{"compound": "AuPt3", "space_group": "Pm-3m", "method": "LDA", "calculated bandgap energy [eV]": 0.00}
{"compound": "C12H12N2Te2", "space_group": "P-1", "system": "at 2 GPa", "method": "HSE06+D3(BJ)", "remark": "doubtful: the cell isn't fully relaxed", "calculated bandgap energy [eV]": 1.94}
{"compound": "KC2N2I", "space_group": "C2/m", "method": "HSE06", "calculated bandgap energy [eV]": 5.86}
{"compound": "LaInGeN2O2", "space_group": "P3m1", "system": "on the lattice of LaYGeN2O2", "method": "DD-RSH-CAM", "calculated bandgap energy [eV]": 2.12}
{"compound": "Au2RbPSe4", "space_group": "I222", "system": "(001) in-plane biaxial strain of +2.25%", "method": "DD-r2SCANH+SOC", "calculated bandgap energy [eV]": 2.69}
{"compound": "Ga2InN2Sb", "space_group": "P3m1", "method": "N12-SX", "calculated bandgap energy [eV]": 0.00}
{"compound": "TaLa2LiO6", "space_group": "P2_1/c", "system": "under +2.4% shear between [100] and [010]", "method": "DD-RSH-CAM", "calculated bandgap energy [eV]": 6.90}
{"compound": "cubic TiH2", "system": "uniaxial [110] strain of -1%", "method": "LDA", "calculated bandgap energy [eV]": 0.00, "measured": "unstrained TiH2 (Fm-3m): band gap = 0 eV (metallic, no gap)"}
{"compound": "Ba2Ge2AsP3", "space_group": "C2", "system": "uniaxial [001] strain of -1.6%", "method": "M11", "calculated bandgap energy [eV]": 4.68}
{"compound": "Ag2SrGeS2Se2", "space_group": "P1", "system": "(010) in-plane biaxial strain of -1%", "method": "HSE06", "calculated bandgap energy [eV]": 1.20}
{"compound": "FeTi2BiO6", "space_group": "I4mm", "method": "PBEsol", "calculated bandgap energy [eV]": 0.00}
{"compound": "GaAgSO", "space_group": "Pc", "system": "P1 configuration, 50% heteroatomic pairs", "method": "PBEsol", "calculated bandgap energy [eV]": 0.57}
{"compound": "ThCr2Si2-type Co2NpSi2", "method": "HSE12", "remark": "not the ground state", "calculated bandgap energy [eV]": 0.00}
{"compound": "CoCaSr2S6", "space_group": "P2_1/c", "system": "ferromagnetic", "method": "HSE06", "calculated bandgap energy [eV]": 0.00}
{"compound": "BiPbRb", "space_group": "P6_3mc", "system": "+3% biaxial strain in (11-20), no Poisson relaxation", "method": "HSE06", "calculated bandgap energy [eV]": 0.32}
{"compound": "Ti2HfN2", "space_group": "Immm", "method": "r2SCAN+SOC", "calculated bandgap energy [eV]": 0.00}
{"compound": "AuC6F5", "space_group": "Cmcm", "method": "HSE06+D3", "calculated bandgap energy [eV]": 2.81}
{"compound": "Co4WHf5", "space_group": "P4/mmm", "method": "HSE06", "calculated bandgap energy [eV]": 0.00}
{"compound": "Pt5ScSb", "space_group": "P4/mmm", "system": "at a pressure of 1.5 GPa", "method": "HSE06", "calculated bandgap energy [eV]": 0.00}
{"compound": "ordered SrSn0.75Si0.25", "space_group": "Pmm2", "system": "+3% strain along the [001] axis, no transverse cell relaxation", "method": "r²SCAN", "calculated bandgap energy [eV]": 0.00}
{"compound": "In3AgFe2", "space_group": "P4/mmm", "method": "HSE06", "remark": "doubtful: it relaxed to a cell whose proportions differ from the given one's by over 8%", "calculated bandgap energy [eV]": 0.00}
{"compound": "Ti2MoNbO8", "space_group": "C222", "system": "(001) in-plane biaxial strain of -4.5%", "method": "LDA", "calculated bandgap energy [eV]": 0.00}
{"compound": "SrSiCl6", "space_group": "Fm-3m", "system": "in the BaSiCl6 lattice", "method": "GLLB-SC", "calculated bandgap energy [eV]": 5.28}
{"compound": "Na2HgBr4", "space_group": "Cmmm", "method": "HSEsol", "calculated bandgap energy [eV]": 2.89}